According to HSE12s, Sc4AuCu2Cd (R-3m, No. 166) has a DOS near E_F (about ±0.4 eV) of 0.550 states/eV per atom.

At the DFT-PBEsol level, RbAlAsH (R3m, No. 160) shows an electron effective mass m* of 0.18 m_e.

According to DFT-PBEsol, CoRhPt4 (Cmmm) (1 + 1 superlattice) has a volume per atom of 14.1 Å³ per atom.

At the MS-PBEl level, Nb3Si (Pmmn, No. 59) shows a ΔH_f of -0.19 eV per atom.

At the DFT-PBEsol level, Ti2Cu3 (P4/nmm, No. 129) shows a magnetic moment per atom of 0.06 Bohr magnetons per atom.

According to MVS, LiSmTeSe (R3m, No. 160) (1 + 1 superlattice) has a DOS near E_F (about ±0.4 eV) of 0.956 states/eV per atom, a degree of spin polarisation around E_F of 74.11 % and a largest atomic spin magnetic moment of 5.110 Bohr magnetons.

According to DFT-r2SCAN, HfRuSi (P-6m2, No. 187) has a DOS near E_F (about ±0.4 eV) of 0.618 states/eV per atom.

At the r2SCAN+D3(BJ)-ATM level, CsRbH2Te2 (P21/m) (2 + 2 superlattice) shows a calculated energy band gap of 2.88 eV.

At the AM05 level, LuTaN2 (P63/mmc) (remark: doubtful: it includes the strain energy of another functional's geometry) shows a ΔH_f of -1.81 eV per atom.

According to DFT-PBEsol, WPtRhCo (Ama2, No. 40) (1 + 1 superlattice) has a volume per atom of 13.5 Å³ per atom.

Experimentally, Al (Fm-3m) has a volume of 16.41 Å³/atom (diffraction). According to PET-MAD-S 1.6 (machine-learned potential), Al (Cmcm, No. 63) has a volume per atom of 17.2 Å³ per atom.

According to DFT-HSE06, NbS (P-6m2, No. 187) has a calculated energy band gap of 0.00 eV.